Task: estimate the r²SCAN+rVV10 result for α-SnSe [Pnma].
Answer: density 6.04 g/cm³, energy above competing phases -91 meV/atom and cohesive energy 3.56 eV/atom
Experimentally, it has a density of 6.18 g/cm³ (orthorhombic) and a cohesive energy of 619 kJ/mol (heats of formation).

Task: estimate the r2SCAN result for Ni$_2$MnSi [Fm$\bar{3}$m].
Answer: volume 11.3 Å³/atom

Task: estimate the r2SCAN result for a (011)-oriented surface of YRhO$_3$ [Pnma].
Answer: surface energy 2.02 J/m2

Q: What does r²SCAN+U give for Sr$_2$Cu(AsO$_4$)$_2$ [C2/m]?
A: The volume is 15.4 Å³/atom.

Q: What does r²SCAN+U give for MnV$_2$O$_7$ [Cc] (remark: the magnetic order is undecided)?
A: The largest atomic moment is 2.49 μB, the magnetisation is 0.00 T and the lead of parallel spins over the best other order is -7 meV per magnetic atom.

Task: estimate the r²SCAN+rVV10 result for the (210) surface of Ca3CdS4 [Pm-3m].
Answer: surface energy 0.84 J/m2

Q: What does r2SCAN give for KLaCo$_4$Ge$_2$As$_2$ [P4/mmm]?
A: The volume is 18.9 Å³/atom.

Q: What does r2SCAN give for Nd$_2$MgSiO$_6$ [R$\bar{3}$]?
A: The bulk modulus is 187 GPa.

Q: What does PBEsol give for the (001) surface of Cr5B4 [P42/mmc] (no spin)?
A: The surface energy is 4.00 J/m2.

Q: What does r2SCAN give for Fe2CoAu [P4/nmm] (remark: the magnetic order is undecided)?
A: The largest atomic moment is 3.15 μB, the magnetisation is 1.73 T, the size of the spin polarisation at Fermi level is 59 % and the lead of parallel spins over the best other order is 2 meV per magnetic atom.

Q: What does r2SCAN give for a (001)-oriented surface of SmRu$_2$Si$_2$ [I4/mmm] (differently terminated)?
A: The surface energy is 1.63 J/m2.

Q: What does r²SCAN+U give for K$_2$Os$_2$O$_9$ [P$\bar{1}$]?
A: The net moment is 0.00 μB/atom.

Q: What does r2SCAN give for the (01-12) surface of Ti2TaC3 [P-3m1]?
A: The work function is 3.88 eV.

Task: estimate the HSE06 result for KLiCuPO$_4$ [P2$_1$].
Answer: theoretical least direct gap 4.74 eV, density 3.15 g/cm³ and energy above competing phases 79 meV/atom

Q: What does r2SCAN give for Nb$_4$Mo$_{10}$P$_7$S$_{14}$ [P321]?
A: The energy of formation is -0.94 eV/atom.

Q: What does PBEsol give for the H interstitial in ReAlSi [I4mm]?
A: The volume that one added H atom takes up is 3.0 Å³ and the change of the cell's net moment with one H atom added is 0.00 μB.

Q: What does r2SCAN give for YTi$_{31}$C$_{32}$ [Pm$\bar{3}$m]?
A: The theoretical band gap is 0.00 eV.

Task: estimate the r2SCAN result for Ru$_8$ZnGa$_{23}$ [C2/m].
Answer: volume 17.5 Å³/atom

Task: estimate the the study of a defect in DD-RSH-CAM (on r²SCAN's structures) result for a missing N atom in ZnGa$_2$SnN$_4$ [I$\bar{4}$2m].
Answer: distance of the anion vacancy's deepest level from a band edge, by DD-RSH-CAM 0.34 eV

Task: estimate the derived from HSE06, and from the study of a defect (r²SCAN, against HSE06's band edges, with one trapped carrier's self-interaction removed) result for the B_{Si} defect in RaGeSi5N8 [No. 31].
Answer: distance of the dopant's acceptor level from the nearer band edge 1.77 eV

Task: estimate the r²SCAN+rVV10 result for a neutral missing Te atom in Ba$_9$Hg$_2$Te$_9$ [I4/mmm].
Answer: change of the net moment by a vacancy 0.08 μB

Q: What does r2SCAN give for a neutral missing Pd atom in RhPdIn$_2$ [Fm$\bar{3}$m] (in the palladium-rich limit)?
A: The defect formation energy is 0.58 eV.

Task: estimate the r2SCAN result for ferroelectric LiNbO3 [R3c].
Answer: density 4.64 g/cm³, energy above competing phases -27 meV/atom and cohesive energy 6.10 eV/atom
As measured, LiNbO3 (R3c) has a density of 4.64 g/cm³ (trigonal, X-ray density).

Q: What does r2SCAN give for Heusler Pd$_2$MnGe [Fm$\bar{3}$m]?
A: The mean surface energy of the equilibrium shape is 1.09 J/m², the flatness of the equilibrium shape is 1, the elongation of the equilibrium shape is 1 and the formation energy of a 5 nm particle is -0.293 eV per atom.

Q: What does r2SCAN give for ScAu$_2$Al [P6$_3$/mmc]?
A: The volume is 18.3 Å³/atom.

Q: What does HSE06 give for PbF$_2$ [P4$_2$/mnm]?
A: The theoretical least direct gap is 5.14 eV, the theoretical band gap with spin-orbit coupling is 4.31 eV, the density is 6.53 g/cm³ and the energy above competing phases is 57 meV/atom.
Experiment gives PbF2 (CaF2 type, Fm-3m) a band gap of 5.0 eV (approximate). Experiment gives PbF2 (Fm-3m) a band gap of 5.84 eV (298 K, reflectance). Experiment gives PbF2 (phase not stated) a density of 8.24 g/cm³ (298 K).

Q: What does r2SCAN give for HfTi2PbC2 [P63/mmc]?
A: The theoretical band gap is 0.00 eV.

Q: What does r2SCAN give for Bi$_2$O$_3$ [P$\bar{4}$3n]?
A: The density is 8.74 g/cm³, the energy above competing phases is 133 meV/atom and the cohesive energy is 3.77 eV/atom.
In the lab, Bi2O3 (P21/c) shows a cohesive energy of 1735.6 kJ/mol, or 3.5977 eV per atom (298 K, enthalpy of atomisation at 298.15 K). In the lab, Bi2O3 (α (bismite), P21/c) shows a density of 9.37 g/cm³ (calculated from unit cell, X-ray density).

Task: estimate the r2SCAN result for CsCl-type RuSi.
Answer: net moment 0.00 μB/atom

Q: What does r2SCAN give for TiVGaC [P6$_3$mc]?
A: The bulk modulus is 172 GPa.

Task: estimate the r2SCAN result for a (102)-oriented surface of LiEuAs [Pnma] (remark: on (102), N next to Eu and Li, H to As).
Answer: energy of NH3's fragments side by side in r2SCAN -0.31 eV

Task: estimate the r2SCAN result for a (10$\bar{1}$0)-oriented surface of Rh$_3$SbTe$_2$ [P6$_3$/mmc] (remark: on (10−10), nearest to Rh).
Answer: barrier to splitting gaseous H2 in r2SCAN 0.14 eV